{"formula": "monoclinic BiSbSeTe2", "sg": "Pm", "xc": "PBE+D3(BJ)", "volume per atom [Å3/atom]": 31}
{"formula": "cubic NaLiSiH6", "sg": "F-43m", "case": "neutral H monovacancy, supercell size: 36 atoms", "xc": "GGA-PBE", "total magnetic moment per cell [μB]": 0.925, "largest on-site spin moment [μB]": 0.100}
{"formula": "Mg4GaBi", "sg": "R-3m", "case": "Ag substituting for Mg (10-fold site), 1 in 16", "xc": "GGA-PBEsol", "substitutional energy [eV]": 0.1}
{"formula": "tetragonal ordered Mg0.25Zn0.75O", "sg": "I-42m", "case": "neutral Mg-on-Zn antisite (site 1 of 2), 32-atom cell, μ_i = μ_i(pure element)", "xc": "GGA-PBEsol", "formation energy [eV]": -2.4}
{"formula": "rhombohedral PtFe (10-10) surface", "sg": "R-3m", "case": "6.3-Å-thick slab", "xc": "MEAM (force field)", "surface energy per unit area [J/m²]": 2.5}
{"formula": "face-centered cubic titanium", "case": "neutral H interstitial, 27-atom cell, μ_i = μ_i(pure element)", "xc": "DFT-LDA", "remark": "doubtful: it includes the strain energy of another functional's geometry", "formation energy [eV]": -1.0}
{"formula": "hexagonal magnesium diboride (11-20) surface", "case": "10.6-Å-thick slab", "xc": "DFT-LDA", "surface energy per unit area [J/m²]": 2.8}
{"formula": "B2 YIr", "sg": "Pm-3m", "case": "(110) surface, 19.1 Å film", "xc": "r²SCAN", "vacuum work function [eV]": 3.8}
{"formula": "WMo5", "sg": "P2/m", "case": "(100) surface, 8.2 Å film", "xc": "MACE-MPA-0 (machine-learned potential)", "surface energy per unit area [J/m²]": 3.3}
{"formula": "orthorhombic cobalt sulphate", "sg": "Cmcm", "xc": "GGA-PBEsol", "largest on-site spin moment [μB]": 2.600, "measured": "ordered moment = 3.3 μB (α, for Co, 4.2 K)"}
{"formula": "B20 rhodium germanide (001) surface", "case": "9.7-Å-thick slab", "xc": "GGA-PBE", "remark": "doubtful: it includes the strain energy of another functional's geometry", "surface energy per unit area [J/m²]": 1.1}
{"formula": "monoclinic Al7P2As2Sb3", "sg": "Cm", "case": "Si replacing As (site 1 of 2), 1-in-6 replacement", "xc": "GGA-PBEsol", "lattice parameter a [Å]": 7.107, "length of lattice vector b [Å]": 4.104, "lattice parameter c [Å]": 23.88, "mean dopant–neighbour distance over the 4 closest atoms [Å]": 2.440, "per-atom volume change ΔV/V_0 [%]": -0.106}
{"formula": "orthorhombic La2Cu2Cd (100) surface", "sg": "Cmmm", "case": "4.3-Å-thick slab", "xc": "GGA-PBE", "surface energy per unit area [J/m²]": 1.0}
{"formula": "monoclinic yttrium niobate", "sg": "P21", "xc": "PBE0@PBE", "calculated VBM–CBM gap [eV]": 5.6, "measured": "YNbO4 (C2/c): band gap = 4.4 eV (transmittance)"}
{"formula": "HfVN2", "sg": "P-6m2", "case": "(11-20) surface, 8.9 Å film", "xc": "r²SCAN", "remark": "doubtful: it includes the strain energy of another functional's geometry", "surface energy per unit area [J/m²]": 1.4}
{"formula": "tetragonal ordered Sr0.5Ca0.5CuO2", "sg": "P4/mmm", "case": "neutral Ca monovacancy, supercell size: 32 atoms", "xc": "GGA-PBEsol", "mean radial displacement of the defect's first coordination shell (positive outward) [Å]": 0.131, "maximum host-atom displacement Δr_max [Å]": 0.131}
{"formula": "orthorhombic W3GeSi5 (010) surface", "sg": "Fmm2", "case": "20.5-Å-thick slab", "xc": "GGA-PBEsol", "mean nearest-neighbour distance [Å]": 2.561, "film thickness measured between the outermost atomic centers [Å]": 18.42, "minimum interatomic distance [Å]": 2.498}
{"formula": "KFeCl3", "sg": "Pnma", "xc": "GGA-PBEsol", "volume per atom [Å3/atom]": 22, "measured": "volume = 23.70 Å³/atom (diffraction)"}
{"formula": "ThPd", "sg": "Pnma", "case": "(001) surface, 14.5 Å film", "xc": "r²SCAN", "mean nearest-neighbour distance [Å]": 2.921, "film thickness measured between the outermost atomic centers [Å]": 13.20, "minimum interatomic distance [Å]": 2.843}
{"formula": "CuZnSe2", "sg": "R3m", "case": "neutral Se vacancy (next to 3 Cu and 1 Zn), 28-atom cell", "xc": "GGA-PBEsol", "electronic DOS in a window of about ±0.4 eV centered on the Fermi energy [states/eV per atom]": 0.422}
{"formula": "hexagonal MoSeTe", "sg": "P63mc", "case": "P replacing Te, 1-in-8 replacement", "xc": "vdW-DF", "remark": "doubtful: it includes the strain energy of another functional's geometry", "substitutional energy [eV]": 0.3}
{"formula": "monoclinic cesium chromium trichloride (010) surface", "sg": "C2/m", "case": "10.7-Å-thick slab", "xc": "GGA-PBEsol", "remark": "not the ground state", "surface energy per unit area [J/m²]": 0.2}
{"formula": "rhombohedral ordered Mg0.5Cd1.5Sn0.5Si0.5O4", "sg": "R3m", "xc": "GGA-PBEsol", "m_e* [m_0]": 0.23}
{"formula": "Y3Sc2InN6", "case": "slab model of the (010) surface, ~7 Å thick ({110} of the parent tetragonal lattice), outermost Y replaced by La", "xc": "AM05", "ionization potential (IP) [eV]": 1.6}
{"formula": "monoclinic ordered W0.5Mo0.5 (100) surface", "sg": "C2/m", "case": "13.3-Å-thick slab", "xc": "r²SCAN", "mean nearest-neighbour distance [Å]": 2.681, "film thickness measured between the outermost atomic centers [Å]": 11.02, "minimum interatomic distance [Å]": 2.640}
{"formula": "aluminum nitride", "case": "O replacing N, 5.56% O substitution", "xc": "GGA-PBEsol", "lattice parameter a [Å]": 3.118, "lattice parameter c [Å]": 5.014, "mean dopant–neighbour distance over the 4 closest atoms [Å]": 1.948, "per-atom volume change ΔV/V_0 [%]": 0.881}
{"formula": "HfNiSi2", "sg": "Pmn21", "xc": "MACE-MPA-0 (machine-learned potential)", "remark": "without LO-TO splitting", "highest optical phonon frequency at Γ [cm⁻¹]": 363}
{"formula": "CrB-type nickel monoboride", "xc": "GGA-PBEsol", "lattice parameter a [Å]": 2.891, "length of lattice vector b [Å]": 7.305, "lattice parameter c [Å]": 2.970, "measured": "a = 2.93 Å (oC8, on the paper's own axes)"}
{"formula": "WGeSi", "sg": "I4mm", "xc": "GGA-PBEsol", "electronic DOS in a window of about ±0.2 eV centered on the Fermi energy [states/eV per atom]": 0.158, "average electron speed at the Fermi level [10⁵ m/s]": 5.014, "Voigt–Reuss–Hill shear modulus [GPa]": 167.4, "VRH-averaged elastic modulus E [GPa]": 397.7, "single-crystal elastic constant C11 [GPa]": 385.4, "single-crystal elastic constant C12 [GPa]": 137.1}
{"formula": "monoclinic ordered In0.5Ga0.25Al0.25N", "sg": "Cm", "case": "Si replacing Ga, 25% Si substitution", "xc": "r²SCAN", "lattice parameter a [Å]": 10.96, "length of lattice vector b [Å]": 3.296, "lattice parameter c [Å]": 5.822, "mean dopant–neighbour distance over the 4 closest atoms [Å]": 1.785, "per-atom volume change ΔV/V_0 [%]": -0.707}
{"formula": "rhombohedral ordered Ga0.2Al0.8As", "sg": "R3m", "xc": "SevenNet-l3i5 (machine-learned potential)", "formation enthalpy [eV per atom]": -0.5}
{"formula": "monoclinic BaSeS (010) surface", "sg": "Cc", "case": "7.4-Å-thick slab", "xc": "GGA-PBE", "surface energy per unit area [J/m²]": 0.5}